rMS-RPBEl gives SrAgBi (P-6m2, no. 187) a DOS near E_F (about ±0.2 eV) of 0.216 states/eV per atom and an average electron speed at the Fermi level of 3.940 10⁵ m/s.
HSE06 hybrid DFT gives Sc4BiSb3Te4 (I4mm, no. 107) (at the lattice parameters of Sc4BiSb3Se4) a DOS near E_F (about ±0.4 eV) of 0.325 states/eV per atom.
GGA-PBEsol gives Na2BaS2 (P-3m1, no. 164) an average electron effective mass of 0.28 m_e.
revPBE0 predicts that Al6BAs7 (R3m, no. 160) has a volume of 21.9 Å3/atom.
r2SCAN meta-GGA gives AgAlO2 (Pna2_1, no. 33) (ε_biax = -3.6% in the (001) plane) a lowest ω_opt(Γ) (< 0 if imaginary) of 55.58 cm⁻¹, a mean clamped-ion dielectric constant of 3.960 and a n_avg (long-wavelength limit, mean over directions) of 1.990.
GGA-PBEsol gives stannite Cu2HgGeS4 (I-42m) (+3.38% shear strain between [001] and [110]) (remark: without LO-TO splitting) an ω_max(Γ) of 369 cm⁻¹.
GGA-PBEsol predicts that GaSnO3 (P-31m, no. 162) has an average electron effective mass of 0.21 m_e.
rVV10 gives GeBr2 (P-3m1, no. 164) a frequency of the highest optical mode at Γ in the computed cell of 183.0 cm⁻¹.
r2SCAN meta-GGA gives Pb2HfTiO6 (Imm2) (at 4 GPa) a lowest ω_opt(Γ) (< 0 if imaginary) of 39.74 cm⁻¹.
GGA-PBEsol gives Al6AsN5 (P31m, no. 157) an average electron effective mass of 0.26 m_e.
r2SCAN meta-GGA predicts that CaTaNbO6 (Cm, no. 8) has a volume of 13.8 Å3/atom.
HSEsol predicts that Ca4Al3CoO10 (C2, no. 5) has a magnetization M of 0.11 Bohr magnetons per atom.
HSE06 hybrid DFT gives Cu3Ir4Ge2 (P-3m1) a DOS near E_F (about ±0.2 eV) of 0.370 states/eV per atom.
BEEF-vdW predicts that LaPdZnGe2 (I-4m2, no. 119) (+2% (110) biaxial strain, out-of-plane dimension fixed) has a DOS near E_F (about ±0.2 eV) of 0.288 states/eV per atom, a strain energy of 8.978 meV atom⁻¹ and an average in-plane stress (σ_xx + σ_yy)/2 (tensile > 0) of 3.483 GPa.
HSE06 hybrid DFT predicts that MgAg2SiS4 (I-4, no. 82) has a lowest ω_opt(Γ) (< 0 if imaginary) of 37.14 cm⁻¹.
HSE06 hybrid DFT gives antiperovskite Ca3SnO (ε_biax = +1.5% in the (110) plane) (remark: without LO-TO splitting) an ω_max(Γ) of 285 cm⁻¹.
GGA-PBEsol gives BaCu2P4 (I4/mmm, no. 139) a Debye temperature from elastic wave velocities of 311.6 K.
r2SCAN meta-GGA predicts that Pb4SSe3 (R-3m, no. 166) has a ΔE_f of -0.68 eV atom⁻¹.
MACE-MPA-0 (machine-learned potential) gives TaCr2Mn (F-43m, no. 216) a lowest ω_opt(Γ) (< 0 if imaginary) of 205.2 cm⁻¹.
When NbTe2 (C2/m) at ambient pressure is measured, the volume is 26.20 Å³/atom (diffraction). rVV10 gives 1T-NbTe2 (pressure: 0.5 GPa) a volume of 27.6 Å3/atom.
PET-OMat-S (machine-learned potential) gives ZrTi2InB (P4/mmm, no. 123) a ΔE_f of -0.39 eV atom⁻¹.
MACE-MPA-0 (machine-learned potential) predicts that BaCaAg2Sn2 (Imm2) (-0.75% biaxial strain in the (100) plane) has a lowest ω_opt(Γ) (< 0 if imaginary) of 44.14 cm⁻¹.
AM05 gives rhombohedral LaFeO3 (R-3c, no. 167) (ε_biax = -1.2% in the (0001) plane) a calculated bandgap energy of 0.00 eV.
r2SCAN meta-GGA predicts that BePbSb2 (I-42d, no. 122) (remark: without LO-TO splitting) has an ω_max(Γ) of 469 cm⁻¹.
Experiment gives BaSi2 (Pnma) a volume of 29.03 Å³/atom (diffraction). GGA-PBEsol predicts that orthorhombic BaSi2 (Pnma) has a volume of 27.7 Å3/atom.
r2SCAN+D3(BJ) predicts that Hf3Te2 (I4/mmm, no. 139) (uniaxial [100] strain of +4.5%, laterally clamped) has a lowest ω_opt(Γ) (< 0 if imaginary) of 55.10 cm⁻¹.
HSE06 hybrid DFT gives La3YAl8 (P3m1, no. 156) a DOS near E_F (about ±0.4 eV) of 0.500 states/eV per atom.
vdW-DF3-opt2 gives La2Ni2SiAs (P-6m2, no. 187) a DOS near E_F (about ±0.2 eV) of 0.620 states/eV per atom.
Experiment gives unstrained ZnSiO3 (C2/c) a volume of 11.05 Å³/atom (diffraction). HSE06 hybrid DFT gives ilmenite-type ZnSiO3 (R-3, no. 148) (uniaxial strain ∥ [1-100]: -0.75%) a volume of 8.9 Å3/atom.
PET-OMat-S (machine-learned potential) predicts that InB2AlP4 (Pm, no. 6) has a compression modulus of 91 GPa.
r2SCAN+D3(BJ) gives SiSSe (Ima2, no. 46) (ε_biax = +2% in the (010) plane) a calculated direct band gap of 2.835 eV.
HSE06 hybrid DFT gives Al4BSb5 (R3m, no. 160) (remark: doubtful) a calculated direct band gap of 0.228 eV.